Calculated properties

| Compound | Space group | System | Functional | Remark | Result | measured |
|---|---|---|---|---|---|---|
| tetragonal GeNi₂SbZr₂(110) surface | I4̄2d, #122 | 4.2 Å thick film | r2SCAN meta-GGA | - | density of states within about 0.2 eV of the Fermi level 1.018 states/eV per atom | - |
| V2HfMoO8 | Cmm2 | (100) surface, 9.8 Å film | v2-sregTM | - | magnetic moment 0.17 μB/atom | - |
| NbNiGe | I4/mmm | Sb substituting for Ge, 1 in 10 | PET-OMAD-S (machine-learned potential) | - | substitution energy 1.24 eV | - |
| hexagonal Ir₃La₇ | P6₃mc, #186 | neutral La monovacancy (site 3 of 3), 40 atoms/cell | HSEsol | - | density of states within about 0.4 eV of the Fermi level 0.849 states/eV per atom | - |
| cubic AlRhRuTi(110) surface | F4̄3m, #216 | 4.3 Å thick film | optB88-vdW | - | work function 4.89 eV | - |
| tetragonal In₃Ti | I4/mmm, #139 | - | DFT-LDA | doubtful: it includes the strain energy of another functional's geometry | formation energy -0.13 eV/atom | - |
| orthorhombic PdSiTi(001) surface | Pnma, #62 | 14.7 Å thick film | r²SCAN+D3(BJ) | - | surface energy 2.83 J/m2 | - |
| monoclinic Rh₃W | C2/m, #12 | neutral N interstitial defect, supercell of 32 atoms, under rhodium-rich conditions | DFT (PBEsol) | - | formation energy 0.94 eV | - |
| tetragonal Ba₂IrO₄ | I4/mmm, #139 | Cd replacing Ir, on 1 of 5 sublattice sites | r²SCAN+SOC | - | substitution energy -1.14 eV | - |
| tetragonal AuS₂Tl(100) surface | P4/mbm, #127 | 3.7 Å thick film | r²SCAN+SOC | - | surface energy 0.22 J/m2 | - |
| rhombohedral AsInSeZn(112̄0) surface | R3m, #160 | 12.5 Å thick film | DFT-LDA | - | ionization potential 5.36 eV | - |
| hexagonal Mg₂Pd₃Sn₃ | P6₃/mcm, #193 | - | SevenNet-0 (machine-learned potential) | - | bulk modulus 86 GPa | - |
| cubic B₃CsH₃ | Fm3̄m, #225 | neutral B monovacancy, 28-atom cell, chemical potentials of the pure elements | DFT-LDA | doubtful: it includes the strain energy of another functional's geometry | formation energy 3.05 eV | - |
| Ti2RuNiGe2 | Pmn21 | (100) surface, 7.6 Å film | HSE06 hybrid DFT | doubtful: it includes the strain energy of another functional's geometry | surface energy 2.20 J/m2 | - |
| tetragonal OSU | P4/nmm, #129 | - | PBEsol+U | - | largest spin moment on one atom 2.028 μB | ordered moment = 1.9 μB (for U, 4.2 K, neutron diffraction at liquid-helium temperature) |
| Ba2CaB2Se3S3 | P1 | - | r2SCAN meta-GGA | - | volume 25.9 Å³/atom | - |
| MgTi4Rh5 | P4/mmm | - | optPBE-vdW | doubtful: it includes the strain energy of another functional's geometry | formation energy -0.76 eV/atom | - |
| triclinic BaGa₂In₂O₁₀Sr₃ | P1, #1 | - | rMS-RPBEl | doubtful: it includes the strain energy of another functional's geometry | formation energy -2.09 eV/atom | - |
| tetragonal Ag₃Pd₄(001) surface | I4/mmm, #139 | 14.0 Å thick film | r2SCAN meta-GGA | - | density of states within about 0.2 eV of the Fermi level 0.773 states/eV per atom | - |
| InGaSe2 | Pmm2 | - | rVV10 | - | bulk modulus 29 GPa | - |
| monoclinic AlO₃V | P2₁/m, #11 | - | DFT (PBEsol) | not the ground state | bulk modulus 131 GPa | - |
| rhombohedral GeRhTe₃ | R3̄, #148 | - | DFT-LDA | doubtful: it includes the strain energy of another functional's geometry | formation energy -0.25 eV/atom | - |
| monoclinic Cs₄IrO₄(010) surface | C2/m, #12 | 13.3 Å thick film | SevenNet-0 (machine-learned potential) | - | surface energy 0.39 J/m2 | - |
| orthorhombic perovskite CoLuO₃(100) surface | - | 8.1 Å thick film | DFT (PBEsol) | - | work function 4.90 eV | - |